{"compound": "HfNb3Ga2C2", "space_group": "No. 156", "method": "r²SCAN+rVV10", "density [g/cm³]": 8.76, "energy above competing phases [meV/atom]": 16, "cohesive energy [eV/atom]": 6.75, "states at Fermi level [per eV per atom]": 0.35}
{"compound": "Ti3MoB4", "space_group": "Pm", "system": "(10-1) surface", "method": "r2SCAN", "surface energy [J/m2]": 3.36}
{"compound": "Bi16Sn15MoO56", "space_group": "No. 2", "method": "HSE06", "calculated band gap [eV]": 2.09}
{"compound": "zinc blende BeS", "space_group": "No. 216", "system": "(110) slab, atoms: as cut", "method": "r2SCAN", "semilocal ionisation energy [eV]": 5.79, "semilocal electron affinity [eV]": 2.19}
{"compound": "Be2GeSiN4", "space_group": "No. 7", "method": "HSE06", "complexity factor of the electrons in HSE06": 2.1, "electron mass in HSE06, in the lightest direction [mₑ]": 0.38, "electron mass in HSE06, in the heaviest direction [mₑ]": 0.69, "least vertical distance from the electrons' band to the next, near its edge, in HSE06 [eV]": 0.35, "assured complexity factor of the electrons in HSE06": 1.6, "assured density-of-states mass of the electrons in HSE06 [mₑ]": 0.70}
{"compound": "Zn3P2S8", "space_group": "No. 118", "method": "HSE06", "calculated least direct gap [eV]": 3.46, "expt.": "band gap = 3.12 eV (optical)"}
{"compound": "In2Ti2O7", "space_group": "Fd-3m", "method": "HSE06", "net moment [μB/atom]": 0.00}
{"compound": "GaTi3N2", "space_group": "P63/mmc", "system": "(10-10) surface", "method": "the study of adsorption in HSE06+D4 (starting from r²SCAN's structures)", "adsorption energy of H by HSE06+D4 [eV]": -0.64}